Simulation summary

## Al<sub>10</sub>CuLiO<sub>16</sub> (space group #10)
r2SCAN results
formation energy: -3.05 eV per atom

## alpha-molybdenum disilicide (space group #139)
vdW-DF-cx results
remark: doubtful: it includes the strain energy of another functional's geometry
formation energy: -0.54 eV per atom
lab value: formation enthalpy -0.456 eV/atom

## HfZr3Mn8 (space group P3m1)
PBEsol results
formation energy: -0.25 eV per atom

## pyrite-type palladium diselenide
PBE results
formation energy: -0.25 eV per atom

## Ca3S2Se (space group P-6m2)
PBEsol results
formation energy: -2.09 eV per atom

## tetragonal Cu<sub>3</sub>Ba<sub>2</sub>YO<sub>6</sub>
PW91 results
remark: doubtful: it includes the strain energy of another functional's geometry
formation energy: -1.98 eV per atom

## TiW4 (space group Fmmm)
PBEsol results
formation energy: -0.04 eV per atom

## TaZrTi<sub>2</sub>Ge<sub>4</sub>Si<sub>4</sub> (space group #21)
LAK results
remark: doubtful: it includes the strain energy of another functional's geometry
formation energy: -0.29 eV per atom

## CaHfS<sub>3</sub> (calcium hafnium sulfide) (space group #155)
PET-MAD-S 1.6+D3(BJ) (machine-learned potential) results
formation energy: -2.09 eV per atom

## Ta<sub>2</sub>AsP (space group #187)
AM05 results
remark: doubtful: it includes the strain energy of another functional's geometry
formation energy: -0.79 eV per atom

## InY<sub>3</sub>N<sub>4</sub> (space group #221)
r2SCAN results
formation energy: -1.48 eV per atom

## Sn<sub>2</sub>InAu (space group #187)
LAK results
remark: doubtful: it includes the strain energy of another functional's geometry
formation energy: 0.10 eV per atom

## SnSi7Ge8 (space group F-43m)
RPBE results
remark: doubtful: it includes the strain energy of another functional's geometry
formation energy: 0.09 eV per atom

## SnSi (space group #160)
PBEsol results
formation energy: 0.19 eV per atom

## BiAlO<sub>3</sub> (space group #148)
PBEsol results
formation energy: -2.12 eV per atom

## RuS<sub>2</sub> (ruthenium disulphide) (space group #58)
PET-OMAD-S (machine-learned potential) results
formation energy: -0.68 eV per atom
lab value: RuS2 (Pa-3): formation enthalpy -47 kcal/mol (298 K)

## Zn<sub>12</sub>V<sub>2</sub>TiHf (space group #139)
PBE results
formation energy: -0.11 eV per atom

## HgCaAs (space group #189)
PBE+D3 results
remark: doubtful: it includes the strain energy of another functional's geometry
formation energy: -0.62 eV per atom

## K<sub>2</sub>Na<sub>2</sub>H<sub>3</sub>Cl (space group #139)
RPBE results
formation energy: -0.48 eV per atom

## Nb<sub>2</sub>PdS<sub>6</sub> (space group #12)
r2SCAN+D3(BJ) results
formation energy: -1.03 eV per atom

## Ni<sub>3</sub>Fe<sub>2</sub>Mn (space group #47)
MACE-MPA-0 (machine-learned potential) results
formation energy: -0.05 eV per atom

## Na2TaNbO6 (space group P4/mmm)
AM05 results
formation energy: -2.52 eV per atom

## Nb2WMo2 (space group C2/m)
PET-MAD-S 1.6 (machine-learned potential) results
formation energy: -0.04 eV per atom

## Sb2Te3 (space group Pnma)
PBE+D3(BJ) results
formation energy: -0.08 eV per atom
lab value: Sb2Te3 (R-3m): formation enthalpy -59.05 kJ/mol (powder, 298 K, EMF with glycerol electrolyte)